According to r2SCAN meta-GGA, Ba3WO6 in R-3 has an E_f of -2.91 eV/atom.
According to DFT (PBEsol), B3Nb3N8 in P-6 has an electron band mass of 1.03 m_0.
At the DFT (PBE) level, W7Mo in P-4m2 (+0.8% [001] uniaxial strain) shows a mean transverse normal strain of -0.157 %.
According to HSE06@PBE, InGa2AlP4 in Pm (-2% [001] uniaxial strain) has a calculated bandgap of 1.94 eV.
At the rSCAN level, WV3O8 in Pmmm (+6.75% [010]/[001] shear strain) shows a density of states within about 0.4 eV of the Fermi energy of 0.402 states/eV per atom, a spin polarization near the Fermi level of 86.26 % and a max. atomic spin moment m_s of 1.638 μ_B.
According to HSE06@PBE, GaAlB2N4 in Cm (+2.4% biaxial strain in the (001) plane) has a calculated minimum direct band gap of 5.342 eV.
According to DFT (PBE), RhCo5Al6 in P4/mmm (remark: doubtful) has a density of states within about 0.4 eV of the Fermi energy of 0.412 states/eV per atom.
According to WC, Au3Fe in C2/m has a density of states within about 0.2 eV of the Fermi energy of 0.687 states/eV per atom, an average Fermi velocity of 4.120 10⁵ m/s, a spin polarization near the Fermi level of -60.63 % and a max. atomic spin moment m_s of 2.949 μ_B. In experiments on Au3Fe (alloy, Fm-3m), the ordered moment is 3 μB (for Fe, SQUID magnetometry).
At the r2SCAN meta-GGA level, Al8Te2Se3S3 in Cm (-1.5% biaxial strain in the (100) plane) shows a calculated bandgap of 1.33 eV.
At the r²SCAN+rVV10 level, Ti4SiGe3 in Cm shows an atomic volume of 17.0 A^3/atom.
According to MACE-MPA-0 (machine-learned potential), ScInAl2O6 in R3 (remark: without LO-TO splitting) has an ω_max(Γ) of 663 1/cm.
At the DFT (PBEsol) level, KLiTa2O6 in R3 shows a ρ of 6.792 g/cc, an average nearest-neighbor distance of 2.018 Å, an a-axis length of 5.543 Å, a c-axis length of 13.89 Å and an average distance from the Ta site to its first coordination shell of 1.967 Å.